* Li3AmBr6 [#5]: r2SCAN+rVV10 electron effective mass m* 12.00 mₑ
* Sr3Pt4Ga4 [#217]: r²SCAN L* 73, colour parameter a* 3, CIE 1976 b* coordinate 11, metric chroma C*ab 12
* TlAg2PdBr8 [#10]: r2SCAN+rVV10 spontaneous magnetization 0.035 T, Fermi-level spin polarization 88 %
* CrMnAl24 [#12]: r²SCAN Cr 3d partial density of states at the Fermi level per eV per Cr atom 0.72, Mn 3d partial density of states at the Fermi level per eV per Mn atom 0.51, Al 3p partial density of states at the Fermi level per eV per Al atom 0.15
* ordered VSe0.5S1.5 [#6]: r2SCAN+rVV10 Pugh's ratio B/G 1.71, longitudinal acoustic velocity 4.24 km s⁻¹, transverse wave speed cT 2.43 km s⁻¹, average acoustic velocity 2.70 km s⁻¹, TD 305 K, minimum lattice thermal conductivity κ_min 0.73 W m-1 K-1
* KCmGeSe4 [#4]: r2SCAN+rVV10 maximum spin moment within an atomic sphere 6.79 μB, average spin splitting within 1 eV below the valence band maximum 0.022 eV, splitting between spin-up and spin-down bands averaged over the bottom 1 eV of empty states 0.008 eV, min E(other magnetic orders) − min E(altermagnetic orders) -0.2 meV per magnetic atom
* BaCaGa4O8 [Imm2]: r²SCAN enthalpy of formation -2.47 eV atom⁻¹
* Yb3OSF5 [Pm]: r²SCAN net magnetization 0.30 μ_B/atom
* NdCoSb3 [#57]: r²SCAN average Bader volume of Nd 20.8 Å3, average Bader volume of Co 13.5 Å3, average Bader volume of Sb 28.2 Å3
* La11Mg9Ag4 [Cmmm]: r²SCAN 5d-projected electron count per La site in the occupied bands 2.7, band center ε_5d − EF of occupied La states -1.24 eV, 4f-projected electron count per La site in the occupied bands 0.1, band center ε_4f − EF of occupied La states -0.85 eV, 4d-projected electron count per Ag site in the occupied bands 9.7, band center ε_4d − EF of occupied Ag states -5.36 eV
* RbK(O2)3 [C2/m]: r2SCAN shifted to the HSE06 gap n∞ 2.05, electronic dielectric constant 4.21, birefringence Δn at long wavelengths 0.240, birefringence Δn at 589 nm 2.670, direct optical absorption onset E_onset at 1 μm⁻¹ 1.40 eV, computed energy difference ΔE (absorption onset minus band gap) 0.03 eV
* PtAu2Zn6 [Fmmm]: r²SCAN volume-normalized absorption cross section of a small nanosphere in water (400–700 nm) 18 μm²/μm³, volume-normalized absorption cross section of a small nanosphere in water (700–1350 nm) 2.9 μm²/μm³
* LiSn2IBr4 [C2/m]: r2SCAN+rVV10 shifted to the HSE06 gap direct optical absorption onset E_onset at 1 μm⁻¹ 3.05 eV, computed energy difference ΔE (absorption onset minus band gap) 0.07 eV, direct optical absorption onset E_onset at 10 μm⁻¹ 3.36 eV, direct contribution to the absorption coefficient at 589 nm 0.00 per μm, ideal solar cell efficiency for a 0.5 μm thick absorber with direct absorption only 4.1 %
* Li2CoCl4 [#10]: r2SCAN+U maximum spin moment within an atomic sphere 2.68 μB; vs measured: Li2CoCl4 (Cmmm): ordered moment = 2.19 μB (for Co, in a crystal that orders only below 7 K, at 3.5 K, by neutron diffraction, on a powder)
* C3H3NO2S2 [P21/c]: r2SCAN+rVV10 Pugh's ratio B/G 2.06, longitudinal acoustic velocity 3.81 km s⁻¹, transverse wave speed cT 2.07 km s⁻¹, average acoustic velocity 2.31 km s⁻¹, TD 302 K, minimum lattice thermal conductivity κ_min 0.86 W m-1 K-1
* RbZnSbTe3 [#63]: HSE computed band gap Eg 0.14 eV
* BaGaAsO [#186]: HSE computed band gap Eg 1.71 eV
* GdTiSbO6 [#149]: r²SCAN ΔE_hull 15 meV/atom, E_coh 5.95 eV atom⁻¹, crystallographic density Dx 6.10 g/cc, E_form (SOC) -2.804 eV atom⁻¹
* Cr2TaSe6 [C2/m]: r2SCAN+rVV10 Fermi-level density of states 0.33 per eV per atom
* MgInGa6 [P4/mmm]: r²SCAN interband part of Im ε(ω) at a photon energy of 3 eV 5.8, interband part of Im ε(ω) at a photon energy of 5 eV 1.2
* Sc2CAs [#194]: r²SCAN real permittivity ε′ at 633 nm 3.4, imaginary part of the dielectric constant at a wavelength of 633 nm 11
* C7H8BiBr3Te [#14]: r2SCAN+rVV10 V/N 15.8 Å3/atom
* Sc6AsTe3Se2 [#12]: r²SCAN ρλ product along the least favorable axis 50.7 ×10⁻¹⁶ Ω m²
* Pt2CuZn5 [I4/mmm]: r²SCAN ρλ product along the least favorable axis 10.7 ×10⁻¹⁶ Ω m²
* Li3Nb2VO6 [#12]: r2SCAN+U magnitude of CQ(V) 7.53 MHz, highest V NQR frequency 1.45 MHz
* Fe5Co4Ge [#12]: r²SCAN G-modulus 109 GPa, elastic modulus 274 GPa, Poisson's ratio ν 0.25, crystallographic density Dx 8.45 g/cc, bulk modulus B 185 GPa, universal elastic anisotropy (AU) 0.62
* Ce3AgGeS7 [#173]: r²SCAN ΔE_hull 0.0 meV/atom, E_coh 4.97 eV atom⁻¹, crystallographic density Dx 5.01 g/cc
* La2NF2 [#164]: r2SCAN+rVV10 R(450 nm) 14 %, R(550 nm) 8 %, R(633 nm) 17 %, R(650 nm) 22 %
* Sc3Pd2Pt [#123]: r²SCAN G-modulus 42.4 GPa, elastic modulus 115 GPa, Poisson's ratio ν 0.35, crystallographic density Dx 8.43 g/cc, bulk modulus B 131 GPa, universal elastic anisotropy (AU) 0.11
* SrGdAgTe3 [#63]: r2SCAN+rVV10 shifted to the HSE06 gap computed energy difference ΔE (absorption onset minus band gap) 0.35 eV, direct optical absorption onset E_onset at 10 μm⁻¹ 2.50 eV, direct contribution to the absorption coefficient at 589 nm 2.9 per μm, ideal solar cell efficiency for a 0.5 μm thick absorber with direct absorption only 19.7 %
* K3PmTm2O6 [#12]: r²SCAN electron effective mass along an axis tilted 4 degrees from [101] 0.66 mₑ, me*[010] 0.72 mₑ, electron effective mass along an axis tilted 9 degrees from [10−1] 0.76 mₑ
* Ca2Zn [#139]: r²SCAN R(450 nm) 51 %, R(550 nm) 75 %, R(633 nm) 78 %, R(650 nm) 79 %